Simulation summary

Formula	Symmetry	System	Functional	Remark	Result	measured
H2SeO3	P1	-	rev-vdW-DF2	-	V/N 10.9 Å³/atom	-
hexagonal GeZnSSe	#187	-	rev-vdW-DF2	-	calculated Eg 0.00 eV	-
hexagonal Hf2Co12P7	#174	spin-unpolarized	LAK	doubtful	D(E) averaged from about 0.4 eV below to about 0.4 eV above EF 0.763 states/eV per atom	-
BO2N	-	sheet, -0.5% uniaxial strain in its plane, at right angles to a shortest lattice vector	DFT (PBEsol)	doubtful	electron affinity χ 7.30 eV	-
triclinic HfTiBr5Cl3	#1	(001)-plane biaxial strain: -3%	PET-OMAD-S+D3(BJ) (machine-learned potential)	-	V/N 25.9 Å³/atom	-
Heusler Cu2CoSn	-	pressure: 4 GPa	r2SCAN meta-GGA	doubtful: the run may have ended in a false, metastable or unconverged electronic or spin state	V/N 13.3 Å³/atom	-
tetragonal Rb3Ca2Cl7	#139	(110)-plane biaxial strain: -2%	DFT (PBEsol)	-	direction-averaged hole mass mh (harmonic mean) 2.063 m0; strain-induced change in total energy 3.191 meV atom⁻¹; average in-plane normal stress (+ tensile, − compressive) -0.761 GPa	-
β-TeO3	-	shear strain of +3.38% between the [0001] and [11-20] directions	DFT (PBE)	without LO-TO splitting	highest optical phonon frequency at Γ 654 1/cm	-
tetragonal perovskite PbTiO3	-	(001)-plane biaxial strain: -1%	B3LYP	-	calculated Eg 3.28 eV	-
tetragonal Sb2S2Te	#139	pressure: 4 GPa	DFT (PBE)	-	calculated Eg 0.00 eV	-
monoclinic Co2AlBi	#4	ε_[010] = -1%, uniaxial	DFT (PBE)	-	longest Al–neighbour distance in the first coordination sphere 2.742 angstrom; ⟨ε⊥⟩ 0.380 %	-
GaAlNAs	Pmm2	+5.4% shear strain between [001] and [100]	DFT-LDA	-	D(E) averaged from about 0.2 eV below to about 0.2 eV above EF 0.152 states/eV per atom; ⟨vF⟩ 4.296 10⁵ m/s; strain-induced change in total energy 10.96 meV atom⁻¹; τ 4.137 GPa	-
monoclinic W2GeSi3	#8	(001)-plane biaxial strain: -3.6%	AM05	-	D(E) averaged from about 0.2 eV below to about 0.2 eV above EF 0.135 states/eV per atom	-
monoclinic TiSi3O8	#12	(010)-plane biaxial strain: +1.5%	DFT-LDA	-	direction-averaged hole mass mh (harmonic mean) 1.676 m0	-
rhombohedral V3MoO6	#146	ε_[0001] = +1.2%, uniaxial	DFT (PBE)	doubtful	V/N 10.1 Å³/atom	-
MgZn2-type ScFe2	-	(0001)-plane biaxial strain: +2%	PET-OMat-S (machine-learned potential)	-	V/N 14.5 Å³/atom	unstrained ScFe2 (Fd-3m): volume = 14.53 Å³/atom (diffraction)
monoclinic InGaAl2P4	#8	-	HSE06@PBE	-	calculated smallest direct gap 2.456 eV	-
tetragonal W2Si3C5	#119	(001) biaxial strain, ε∥ = -3%, ε⊥ = 0	r2SCAN meta-GGA	-	strain-induced change in total energy 36.94 meV atom⁻¹; average in-plane normal stress (+ tensile, − compressive) -18.11 GPa	-
B20 MnSi	-	ε_[111] = -0.8%, uniaxial	r2SCAN meta-GGA	doubtful: the run may have ended in a false, metastable or unconverged electronic or spin state	net spin moment 0.92 μB/atom	unstrained MnSi (cubic B20, P213): saturation moment per atom = 0.2 μB (single crystal, SQUID magnetometry)
orthorhombic Ca4Mg7Zn	#38	(001)-plane biaxial strain: +2%	DFT (PBEsol)	doubtful	strain-induced change in total energy 3.868 meV atom⁻¹	-
4H-SiC	-	-	DFT (PBEsol)	-	lattice parameter a 3.080 angstrom; c-axis lattice parameter 10.08 angstrom; mass per unit volume 3.216 g/cm³; mean distance to the closest neighbouring atom 1.886 angstrom	a = 3.073, c = 10.05 Å (4H), density = 3.21 g/cm³ (mixed 4H and 6H, ceramic, sintered with 1.5 wt% C added, about 0.6 wt% O in powder)
InAlSb2	P-4m2	-	PET-MAD-S 1.6 (machine-learned potential)	-	lowest zone-centre optic mode frequency (negative when imaginary) 49.01 1/cm	-
NbSe2	P63/mmc	at 3 GPa	GFN1-xTB (tight binding)	-	D(E) averaged from about 0.2 eV below to about 0.2 eV above EF 1.360 states/eV per atom	-
TaNbSb2O10	Pm	+1.5% biaxial strain in the (100) plane	PBE0@PBE	-	calculated smallest direct gap 4.097 eV	-